First-principles data

| crystal | space group | system | method | remark | result | measured |
|---|---|---|---|---|---|---|
| CrGeTe2 | Pnnm | +0.8% biaxial strain in the (001) plane | PET-OMat-S (machine-learned potential) | - | energy relative to the unstrained cell 0.679 meV/atom; mean in-plane stress, positive in tension 0.549 GPa | - |
| Ni₃Pd | Fm3̄m | at 4 GPa | MACE-MPA-0 (machine-learned potential) | - | volume 12 Å³/atom | - |
| Ge₂Sb₂S₅ | P3̄m1 | - | PET-OMat-S (machine-learned potential) | doubtful: it includes the strain energy of another functional's geometry | formation energy -0.2 eV/atom | - |
| LuYAl₂O₆ | P4/mmm | - | SevenNet-l3i5 (machine-learned potential) | - | formation energy -3.2 eV/atom | - |
| Cd₃GeSSe₂Te | - | nanosheet | HSE06 | doubtful: this k-mesh is coarse for a metal | work function 4.5 eV | - |
| ε-In₂S₃ | - | - | LDA | - | volume 21 Å³/atom | volume = 21.83 Å³/atom (diffraction) |
| YScIn2N4 | Pmm2 | +1.6% uniaxial strain along [100], other dimensions held | PBE | - | mean electron effective mass 0.18 m_e | - |
| HfTiGe2 | Amm2 | +3% biaxial strain in the (001) plane | PBEsol | - | density of states within about 0.2 eV of the Fermi level 0.480 states/eV per atom; energy relative to the unstrained cell 19.83 meV/atom; mean in-plane stress, positive in tension 5.567 GPa | - |
| CaZn₂P₂ | P3̄m1 | -1% uniaxial strain along [0001] | PBEsol | - | lattice constant a 3.994 Å; lattice constant c 6.666 Å; density 4.198 g/cm³; mean distance to the nearest neighbour 2.506 Å; shortest distance from Zn to its first shell of neighbours 2.410 Å; longest distance from Zn to its first shell of neighbours 2.490 Å | unstrained CaZn2P2 (P-3m1): a = 4.038, c = 6.836 Å (diffraction) |
| PtPdSi | F-43m | - | r2SCAN | without LO-TO splitting | highest zone-center phonon frequency 325 cm-1 | - |
| Co₃NiSi₄ | R3 | +3% uniaxial strain along [1-100] | rSCAN | - | density of states within about 0.2 eV of the Fermi level 0.390 states/eV per atom | - |
| Ge₆SeTe₅ | Cm | - | HSE06@PBE | - | theoretical band gap 0.7 eV | - |
| AgCl | F4̄3m | - | MACE-MPA-0 (machine-learned potential) | - | volume 28 Å³/atom | AgCl (Fm-3m): volume = 21.33 Å³/atom (diffraction) |
| Co₃Cu | P3̄m1 | +1.5% biaxial strain in the (11-20) plane | PET-OMat-S (machine-learned potential) | - | energy relative to the unstrained cell 4.680 meV/atom; mean in-plane stress, positive in tension 4.491 GPa | - |
| FeRhPd2 | Fm-3m | - | rSCAN | - | net magnetic moment 1.1 μB/atom | - |
| Ba₂FeNbO₆ | P4/mmm | -1.5% biaxial strain in the (001) plane | LDA+U | not the ground state | net magnetic moment 0.5 μB/atom | - |